compound  space group  case  theory  remark  result  measured
VRu  P2/m  -  r²SCAN+SOC  -  magneto-crystalline anisotropy energy density K_MCA 0.079 MJ/m³; magnetocrystalline anisotropy energy 0.020 meV per magnetic atom  -
C18H18Cl2N2O2  P-1  -  r²SCAN+rVV10  -  cell volume per atom 10 A^3/atom  volume 10.47 Å³/atom (295 K, diffraction)
Cu5Ag2  I4/mmm  -  r2SCAN  -  CIE 1976 lightness 87; a* value 3; b* value 6; C* (CIELAB color) 7  -
UFe2Si2  I4/mmm  -  r2SCAN  -  stiffness matrix element C11 156 GPa; stiffness matrix element C12 146 GPa; stiffness matrix element C13 85.1 GPa; stiffness matrix element C33 174 GPa; stiffness matrix element C44 63.8 GPa; stiffness matrix element C66 85.5 GPa  -
YZr8  I4/mmm  -  r2SCAN  -  stiffness matrix element C11 116 GPa; stiffness matrix element C12 39.5 GPa; stiffness matrix element C13 69.9 GPa; stiffness matrix element C33 102 GPa; stiffness matrix element C44 45.0 GPa; stiffness matrix element C66 16.7 GPa  -
K3NdTb2S6  C2/m  -  HSE06  4f levels left out  calculated minimum direct energy gap 3.54 eV  -
BaGd2Si3O10  P2_1/m  gadolinium-155 Mössbauer spectra  r2SCAN  -  Gd Mössbauer isomer shift with respect to a source in SmPd3 0.50 mm/s; Mössbauer quadrupole coupling of gadolinium 5.26 mm/s; zz component of the Gd electric-field-gradient tensor in its principal axis system 11.9 ×10²¹ V/m²; electric field gradient asymmetry η at the gadolinium nucleus 0.59  -
CuMnSnSe4  Imma  -  r2SCAN  -  stiffness matrix element C11 105 GPa; stiffness matrix element C12 34.2 GPa; stiffness matrix element C13 54.9 GPa; stiffness matrix element C22 114 GPa; stiffness matrix element C23 61.6 GPa; stiffness matrix element C33 85.3 GPa  -
CrTa2Te6  C2/m  -  r²SCAN+rVV10  -  formation energy from the elements -0.4 eV per atom  -
Ba5Si2N6  C2/m  -  r²SCAN shifted to the HSE06 gap  -  static refractive index n(0) 2.35; electronic contribution to the dielectric constant 5.53; real part of the complex refractive index at 589 nm 2.55; static electronic birefringence 0.061; Δn at 589 nm 0.191; energy at which direct absorption first reaches 1 per micrometre 2.31 eV  -
LiSiB6  Cmce  -  r2SCAN  -  calculated bandgap 1.9 eV  -
Cr3C  Cmcm  -  r2SCAN  -  resistivity–mean free path product along the worst axis 74.0 ×10⁻¹⁶ Ω m²  -